Computed values

When Ga2B3NP4 [R3m] is calculated with PBEsol, the cell volume per atom is 14 Å³ per atom.
When Cu2CdGeS4 [Ama2] is calculated with PBEsol, the cell volume per atom is 20 Å³ per atom. Experiment gives Cu2CdGeS4 (Pmn21) a volume of 19.85 Å³/atom (diffraction).
When ordered Hf₀.₅Ti₀.₅O₂ [#113] (under biaxial strain of +1% in the (001) plane) is calculated with r²SCAN, the cell volume per atom is 12 Å³ per atom.
We ran r²SCAN+D3(BJ) on Nb₂Sn₃S₁₀ [#12] and found that its cell volume per atom is 22 Å³ per atom.
We ran r²SCAN on LaAgInGa₂ [#44] and found that its cell volume per atom is 22 Å³ per atom.
We ran GFN1-xTB (tight binding) on tungsten diselenide [#187] (remark: doubtful: it relaxed to a cell whose proportions differ from the given one's by over 8%) and found that its cell volume per atom is 19 Å³ per atom. As measured, WSe2 (P63/mmc) has a volume of 20.15 Å³/atom (diffraction).
When Cu₃AsTe₄ [#31] (under biaxial strain of +1.5% in the (001) plane) is calculated with r²SCAN, the cell volume per atom is 27 Å³ per atom.
When In7NAs3P3 [R3m] is calculated with PBEsol, the cell volume per atom is 25 Å³ per atom.
When cobalt distannide [#140] is calculated with vdW-DF2, the cell volume per atom is 21 Å³ per atom. Experimentally, it has a volume of 18.42 Å³/atom (diffraction).
When BaRhO6I [P312] (at 15 GPa) is calculated with r²SCAN (remark: doubtful: two programs disagree under PBEsol), the cell volume per atom is 14 Å³ per atom.
We ran r²SCAN on Ru₂FeAl [#225] (under biaxial strain of +0.8% in the (110) plane) (remark: not the ground state) and found that its cell volume per atom is 13 Å³ per atom.
We ran PBEsol on ordered Mg₀.₅Hg₀.₅SnP₂ [#82] and found that its cell volume per atom is 25 Å³ per atom.
When InSbTe₂ [#227] is calculated with PET-OMAD-S (machine-learned potential), the cell volume per atom is 31 Å³ per atom.
We ran r²SCAN on Ag₃AsS₃Te [#160] and found that its cell volume per atom is 34 Å³ per atom.
We ran PET-MAD-S 1.6 (machine-learned potential) on Hg₃Cd₃SSe₅ [#156] and found that its cell volume per atom is 29 Å³ per atom.
We ran rVV10 on C₆H₁₆CoN₁₀O₈ [#2] (under biaxial strain of +2.4% in the (001) plane) and found that its cell volume per atom is 9 Å³ per atom. In experiments on unstrained C6H16CoN10O8 (P-1), the volume is 8.76 Å³/atom (193 K, diffraction).
When Nb5W4Mo [P4/mmm] is calculated with PBEsol, the cell volume per atom is 16 Å³ per atom.
When CuAlSSe [#24] is calculated with HSE06, the cell volume per atom is 20 Å³ per atom.
When CsMg₃ZnPAs₂ [#25] is calculated with PBEsol, the cell volume per atom is 25 Å³ per atom.
We ran PBEsol on InAl₅P₂As₄ [#156] (at 2 GPa) and found that its cell volume per atom is 22 Å³ per atom.
When C₂H₉N₄Te₄P [#9] is calculated with rVV10, the cell volume per atom is 17 Å³ per atom.
When copper germanium selenide [#9] is calculated with PBEsol, the cell volume per atom is 21 Å³ per atom. Experimentally, it has a volume of 21.48 Å³/atom (293 K, diffraction).
When VW2Si6 [Immm] is calculated with PET-OMAD-S (machine-learned potential), the cell volume per atom is 13 Å³ per atom.
We ran r²SCAN on W4NbMo5 [P4/mmm] and found that its cell volume per atom is 16 Å³ per atom.